DFT results

## tetragonal Cr-Tl compound Cr2Tl (I4/mmm, tetragonal)
PET-OMat-S (machine-learned potential) results
volume per atom: 16.7 A^3/atom

## triclinic BrCaI2K (P1, triclinic), +3% biaxial strain in the (001) plane
r2SCAN meta-GGA results
volume per atom: 43.4 A^3/atom

## orthorhombic MgSe2TeZn2 (Cmc2_1, orthorhombic)
PET-OMat-S (machine-learned potential) results
volume per atom: 26.7 A^3/atom

## monoclinic Au2Ag8InSb (gold silver indium antimonide) (C2/m, monoclinic), at 10 GPa
HSE06 hybrid DFT results
volume per atom: 17.0 A^3/atom

## tetragonal Ag2AlBS4 (I-4, tetragonal), +0.75% biaxial strain in the (001) plane
r2SCAN meta-GGA results
volume per atom: 18.7 A^3/atom

## orthorhombic Co-Ni-Cu-Sn compound CoNi3Cu2Sn2 (Fmmm, orthorhombic), at 3 GPa
SevenNet-0 (machine-learned potential) results
volume per atom: 13.1 A^3/atom

## tetragonal AlInTe2 (aluminum indium telluride) (P4/mmm, tetragonal)
GGA-PBEsol results
volume per atom: 26.8 A^3/atom

## tetragonal Hf-Mn-Au compound HfMnAu4 (P4/mmm, tetragonal), at 16 GPa
MACE-MPA-0 (machine-learned potential) results
volume per atom: 16.5 A^3/atom

## α-P2W, +3% biaxial strain in the (100) plane
rMS-RPBEl results
volume per atom: 15.2 A^3/atom
observed: unstrained P2W (C2/m): volume = 14.60 Å³/atom (diffraction)

## trigonal AgAlS2 (silver aluminum sulfide) (P3m1, trigonal), -2.4% biaxial strain in the (11-20) plane
WC results
volume per atom: 17.6 A^3/atom
observed: unstrained AgAlS2 (P3m1): volume = 18.14 Å³/atom (diffraction)

## MgCdTe2 (P-4m2), +1.2% biaxial strain in the (001) plane
PBEsol+D3 results
volume per atom: 33.3 A^3/atom

## In4P3N (Cm)
r2SCAN meta-GGA results
volume per atom: 22.9 A^3/atom

## orthorhombic SrYAgSe3 (strontium yttrium silver selenide) (Cmcm, orthorhombic)
r²SCAN+SOC results
volume per atom: 25.8 A^3/atom

## orthorhombic Ta-Pt-Pd compound Ta2PtPd (Cmmm, orthorhombic), +1% biaxial strain in the (001) plane
HSEsol results
volume per atom: 15.9 A^3/atom

## tetragonal BaRh2Sb2 (barium rhodium antimonide) (I4/mmm, tetragonal)
HSE06 hybrid DFT results
volume per atom: 24.5 A^3/atom

## cubic BaO3Zr
TM results
volume per atom: 14.9 A^3/atom
observed: volume = 14.73 Å³/atom (diffraction)

## tetragonal AgCuAl2Se4 (silver copper aluminum selenide) (I-42m, tetragonal)
r2SCAN meta-GGA results
volume per atom: 23.0 A^3/atom

## orthorhombic Ti2HfN3 (titanium hafnium nitride) (Immm, orthorhombic)
GGA-PBEsol results
volume per atom: 10.1 A^3/atom

## monoclinic BaN2Se2Sr4 (C2/m, monoclinic)
HSE06 hybrid DFT results
volume per atom: 27.3 A^3/atom

## monoclinic Ag2GeHgSe3Te (Cm, monoclinic), at 1 GPa
HSE06 hybrid DFT results
volume per atom: 27.4 A^3/atom

## Li2YLuSeS3 (Pm)
vdW-DF-cx results
volume per atom: 20.1 A^3/atom

## tetragonal Ag2ZnSnS4 (silver zinc tin sulfide) (I-42m, tetragonal), +0.5% biaxial strain in the (001) plane
BEEF-vdW results
volume per atom: 24.2 A^3/atom

## hexagonal NaBeSb (sodium beryllium antimonide) (P6_3/mmc, hexagonal)
MS0 results
volume per atom: 23.2 A^3/atom
observed: volume = 23.10 Å³/atom (diffraction)

## trigonal AgAuTe2 (silver gold telluride) (P3m1, trigonal)
GGA-PBEsol results
volume per atom: 29.3 A^3/atom

## trigonal CdZn5O6 (cadmium zinc oxide) (P3m1, trigonal)
GGA-PBEsol results
volume per atom: 12.4 A^3/atom

## orthorhombic P4SbY5 (Immm, orthorhombic)
HSE06 hybrid DFT results
volume per atom: 24.1 A^3/atom

## cubic Cu2Sb (copper antimonide) (Fm-3m, cubic)
HSE06 hybrid DFT results
volume per atom: 18.6 A^3/atom
observed: Cu2Sb (P4/nmm): volume = 16.28 Å³/atom (diffraction)

## AlPdNiIn (F-43m)
BLYP results
volume per atom: 16.1 A^3/atom

## hexagonal MoVTe4 (molybdenum vanadium telluride) (P-6m2, hexagonal)
rVV10 results
volume per atom: 26.6 A^3/atom

## tetragonal Ru2NiPdP2 (ruthenium nickel palladium phosphide) (P-4m2, tetragonal)
r2SCAN meta-GGA results
volume per atom: 13.6 A^3/atom

## RbBeP (P-6m2)
SCAN results
volume per atom: 22.3 A^3/atom

## rhombohedral Co-Ni compound CoNi (R-3m, rhombohedral)
HSE06 hybrid DFT results
volume per atom: 11.8 A^3/atom